formula & symmetry & case & method & result & observed \\
\hline
cadmoselite (CdSe) & - & -3% biaxial strain in the (0001) plane & PET-OMat-S (machine-learned potential) & Tr(κ_L)/3 at 300 K 6.945 W/(m K); phonon thermal conductivity perpendicular to the c-axis at 300 K 6.024 W/(m K); κ_L,c(300 K) 8.787 W/(m K); orientation-averaged phonon thermal conductivity at 300 K for isotopically pure material 7.125 W/(m K) & CdSe (hexagonal, P63mc): thermal conductivity = 6.9 W/(m K) (single crystal, along c, undoped); unstrained CdSe (P63mc): thermal conductivity = 9 W/(m K) (300 K, approximate); unstrained CdSe (hexagonal, point group 6mm, P63mc): thermal conductivity = 6.2 W/(m K) (single crystal, in the basal plane, 293 K) \\
MgZn2O3 & I4/mmm & -0.75% uniaxial strain along [001] & PET-OMat-S (machine-learned potential) & Tr(κ_L)/3 at 300 K 8.606 W/(m K); phonon thermal conductivity perpendicular to the c-axis at 300 K 9.019 W/(m K); orientation-averaged phonon thermal conductivity at 300 K for isotopically pure material 8.691 W/(m K) & - \\
cubic BaCl₂ & Fm3̄m, no. 225 & at 2 GPa & PET-MAD-S 1.6 (machine-learned potential) & Tr(κ_L)/3 at 300 K 5.182 W/(m K); orientation-averaged phonon thermal conductivity at 300 K for isotopically pure material 5.255 W/(m K) & - \\
ScAlN₂ & R3̄m, no. 166 & -0.8% biaxial strain in the (0001) plane & PET-OMAD-S+D3(BJ) (machine-learned potential) & Tr(κ_L)/3 at 300 K 31.69 W/(m K); phonon thermal conductivity perpendicular to the c-axis at 300 K 32.74 W/(m K); κ_L,c(300 K) 29.59 W/(m K); orientation-averaged phonon thermal conductivity at 300 K for isotopically pure material 31.70 W/(m K) & - \\
2H-AlN & - & - & PET-OMat-S (machine-learned potential) & Tr(κ_L)/3 at 300 K 267.7 W/(m K); phonon thermal conductivity perpendicular to the c-axis at 300 K 274.9 W/(m K); κ_L,c(300 K) 253.2 W/(m K); orientation-averaged phonon thermal conductivity at 300 K for isotopically pure material 268.0 W/(m K) & thermal conductivity = 285 W/(m K) (hexagonal), thermal conductivity = 285 W/(m K) (300 K), thermal conductivity = 285 W/(m K) (295 K) \\
defect chalcopyrite HgAl2Se4 & I-4 & - & PET-MAD-S 1.6 (machine-learned potential) & Tr(κ_L)/3 at 300 K 2.080 W/(m K); phonon thermal conductivity perpendicular to the c-axis at 300 K 2.121 W/(m K); κ_L,c(300 K) 1.997 W/(m K); orientation-averaged phonon thermal conductivity at 300 K for isotopically pure material 2.096 W/(m K) & - \\
LiF & Fm3̄m, no. 225 & - & PET-MAD-S 1.6+D3(BJ) (machine-learned potential) & Tr(κ_L)/3 at 300 K 17.87 W/(m K); orientation-averaged phonon thermal conductivity at 300 K for isotopically pure material 18.01 W/(m K) & thermal conductivity = 11.3 W/(m K) (300 K) \\
cubic Sr2Si & Fm-3m & - & PET-MAD-S 1.6 (machine-learned potential) & Tr(κ_L)/3 at 300 K 6.752 W/(m K); orientation-averaged phonon thermal conductivity at 300 K for isotopically pure material 6.805 W/(m K) & - \\